[r2SCAN meta-GGA] Sc2CoGa intermetallic in Fm-3m, (110) surface, 4.5 Å slab (remark: not the ground state): magnetic moment per atom = 0.00 μB/atom
[MACE-MPA-0 (machine-learned potential)] TaMn5Al4 in P4/mmm: compression modulus = 131 GPa
[r2SCAN meta-GGA] YAgAl4Ge2 in R-3m, (10-10) surface, 4.9 Å film: near-Fermi-level density of states (DOS, window half-width ≈ 0.2 eV) = 0.582 states/eV per atom
[rVV10] CoNi2 in P-3m1, (0001) surface, 12.0 Å film (remark: doubtful: it includes the strain energy of another functional's geometry): surface energy per unit area = 2.05 J m⁻²
[HSE06 hybrid DFT] Mg2Zn6S5Se3 in P3m1, Zn-site Al (AlZn) (site 3 of 6), 1 of 18 replaced (remark: doubtful: the k-mesh, or the interpolation on it, may be too coarse): theoretical widest gap in the density of states around EF = 2.315 eV
[HSE06 hybrid DFT] cesium molybdenum fluoride Cs2MoF5 in P4/mmm, neutral F vacancy (VF) (6-fold site), 32-atom simulation cell: theoretical HOMO-LUMO energy gap ΔEHL = 2.043 eV, M_tot per cell = 1 Bohr magnetons, largest single-site spin moment (m_max) = 2.580 Bohr magnetons
[DFT (PBEsol)] strontium iridium oxide Sr2IrO3, thin film exposing the (100) face, thickness ≈ 7 Å, indices referred to the ordered cell: a-axis length = 3.804 Å, cell parameter along the b axis = 12.84 Å, average nearest-neighbour interatomic distance = 2.112 Å, distance between the outermost atomic planes = 5.302 Å
[DFT (PBEsol)] yttrium gold oxide YAuO2 in P63/mmc: formation energy per atom = -2.31 eV/atom
[HSE06 hybrid DFT] Zr2In3 intermetallic in P4/m: formation energy per atom = -0.40 eV/atom
[r2SCAN+D3(BJ)] La4As2SbBi in P2/m: near-Fermi-level density of states (DOS, window half-width ≈ 0.4 eV) = 0.130 states/eV per atom
[r2SCAN+SOC] hafnium platinum silicide HfPtSi in Pnma, Si-site Ge (GeSi), 1 of 8 replaced: energy of substitution = 0.60 eV
[DFT (PBEsol)] Sr2Cu2SbAs in Imma: formation energy per atom = -0.67 eV/atom
[MACE-MPA-0 (machine-learned potential)] VAu3 intermetallic in P63/mmc, (0001) surface, 9.2 Å slab (remark: not the ground state): surface energy per unit area = 0.88 J m⁻²
[r2SCAN+rVV10] rhombohedral CrCl3: magnetic moment per atom = 0.75 μB/atom [lab value: saturation moment per atom 0.75 μB (rhombohedral low-temperature phase, in a saturating field, 2 K, magnetization)]
[r2SCAN meta-GGA] barium silver gallium germanide BaAg2GaGe, thin film exposing the (100) face, approximately 9 Å thick, indexed in the ordered unit cell, with Cu on the outermost Ag sites: near-Fermi-level density of states (DOS, window half-width ≈ 0.2 eV) = 0.432 states/eV per atom
[r2SCAN meta-GGA] PtAu2Zn intermetallic in P4mm: a-axis length = 2.891 Å, cell length c = 7.609 Å
[WC] Co4Pt5Zn intermetallic in P4/mmm, (110) surface, 5.7 Å slab: magnetic moment per atom = 0.98 μB/atom
[PET-OMat-S (machine-learned potential)] AuAsTe4 in C2/m: formation energy per atom = -0.03 eV/atom
[r2SCAN meta-GGA] (100)-oriented La2Y2Ge2O surface in I4/mmm, 9.1 Å slab: theoretical electronic band gap = 0.00 eV
[DFT (PBEsol)] A15 Cr3Ge, Cr-site Pb (PbCr), 1 of 24 replaced: a-axis length = 4.588 Å, mean dopant–neighbour distance over the 14 closest atoms = 2.759 Å, relative change in mean atomic volume = 3.962 %
[r2SCAN meta-GGA] potassium vanadium oxide K3VO8 in I-42m, vanadium-site Ti (Ti(V)), 1 of 4 replaced: M_tot per cell = 1 Bohr magnetons, largest single-site spin moment (m_max) = 0.118 Bohr magnetons
[PBEsol+D3(BJ)] lead gold iodide Pb2AuI7 in P-1: theoretical electronic band gap = 0.88 eV
[r2SCAN meta-GGA] antiperovskite Ni3InN, In-site Sc (ScIn), 1 of 8 replaced: a-axis length = 3.837 Å, mean dopant–neighbour distance over the 12 closest atoms = 2.709 Å, relative change in mean atomic volume = -0.027 %
[DFT (PBEsol)] zirconium niobium nitride Zr3NbN4 in R-3m, Nb-site Mo (MoNb), 1 of 4 replaced: near-Fermi-level density of states (DOS, window half-width ≈ 0.4 eV) = 0.353 states/eV per atom